Computed values

At the DFT (r2SCAN) level, Ce3HfO8 in P4/mmm, #123 shows an energy of formation of -3.68 eV/atom. At the DFT-PBE level, ordered In0.2Al0.8P0.5Sb0.5 in Cm, #8 shows a hole mass (harmonic mean over directions) of 0.324 m_e. Experiment gives MnAlGe (P4/nmm) a volume of 15.15 Å³/atom (diffraction). According to DFT-PBE, C38-type MnAlGe has a volume of 15.0 Å³/atom. At the DFT (LDA) level, Al2AsN in P-4m2, #115 shows an energy of formation of -0.82 eV/atom. At the DFT (LDA) level, Ta2AlCN2 in Pm shows a density of states within about 0.2 eV of the Fermi level of 0.350 states/eV per atom. At the hybrid DFT (HSE06) level, ordered AlP0.6As0.4 in I-4m2, #119 shows a calculated smallest direct gap of 2.320 eV. At the DFT-PBEsol level, Re3Ir in I4/mmm (-1% biaxial strain in the (001) plane) shows a volume of 14.2 Å³/atom. According to PET-MAD-S 1.6 (machine-learned potential), SnGe2S3 in P-3m1, #164 has a shear modulus (Hill average) of 34.17 GPa, a Young's modulus (Hill average) of 85.41 GPa, an elastic constant C11 of 99.14 GPa, an elastic constant C12 of 27.11 GPa, an elastic constant C13 of 43.57 GPa and an elastic constant C33 of 85.25 GPa. According to PET-MAD-S 1.6 (machine-learned potential), ZrWC2 in Pmm2 (remark: without LO-TO splitting) has a top optical phonon of 641 cm-1. At the DFT (LDA) level, Zn2SbI in P3m1 shows a lowest optical phonon at the zone centre (negative if imaginary) of 32.77 cm⁻¹. At the DFT-PBE level, Cd4HgZnS6 in Cm, #8 (at 1 GPa) shows a hole mass (harmonic mean over directions) of 0.255 m_e. At the PBEsol+D3 level, ordered Mg0.5Zn0.5Cu3 in P4/mmm, #123 ((110)-plane biaxial strain: +1.6%, cell clamped out of plane) shows a calculated band gap of 0.00 eV. As measured, Sb (trigonal, R-3m) at ambient pressure has a = 4.307, c = 11.273 Å. As measured, Sb (α, R-3m) at ambient pressure has a density of 6.68 g/cm³. According to DFT-PBE, gray antimony (Sb) (at 3 GPa) has a lattice constant a of 4.318 Å, a lattice constant c of 10.99 Å, a density of 6.836 g/cm³, a mean distance to the nearest neighbour of 2.932 Å, a shortest distance from Sb to its first shell of neighbours of 2.932 Å and a longest distance from Sb to its first shell of neighbours of 2.932 Å. According to DFT-PBE, NaLaHfSnO6 in F-43m, #216 has an energy of formation of -2.62 eV/atom. According to DFT-PBEsol, NiSi in P213, #198 (at the lattice parameters of IrSi) has a density of states within about 0.2 eV of the Fermi level of 0.402 states/eV per atom. In experiments on unstrained Lu2O3 (I213), the volume is 13.94 Å³/atom (diffraction). At the LAK level, A-type Lu2O3 in P-3m1 (+1.5% biaxial strain in the (0001) plane) shows a volume of 13.3 Å³/atom. According to DFT-PBE, Sc5Ga2N7 in R-3m, #166 (+1.5% (0001) biaxial strain) has a mean electron mass of 0.40 m_e. At the DFT-PBEsol level, Au4Pd5Sn3 in P3m1 (on the lattice of Au4Cu5Sn3) shows a calculated band gap of 0.00 eV. According to GW (G0W0 from PBEsol), NaTlZn2F6 in Pmm2, #25 (at 7.5 GPa) has a calculated band gap of 6.63 eV. According to DFT (LDA), A15 Cr3Ge (-3% axial strain along [110] at fixed cross-section) has a density of states within about 0.2 eV of the Fermi level of 0.712 states/eV per atom. At the PBE+U level, Eu4PdZn12 in Im-3m shows a largest spin moment on one atom of 6.750 μB. At the WC level, SnS2 in I-42d, #122 (+2.4% (001) biaxial strain) shows a volume of 28.1 Å³/atom. According to DFT-PBEsol, In3GaS4 in I-42m has a density of 4.846 g/cm³, a mean distance to the nearest neighbour of 2.541 Å, a lattice constant a of 7.673 Å, a lattice constant c of 6.315 Å and a mean distance from the S site to its 2 nearest neighbours of 2.395 Å. According to DFT-PBEsol, a nanosheet of TiVO4 (uniaxial ΔL/L0 = +1.5% along the in-plane direction orthogonal to a shortest lattice vector) has a transverse strain in the plane of -0.292 %.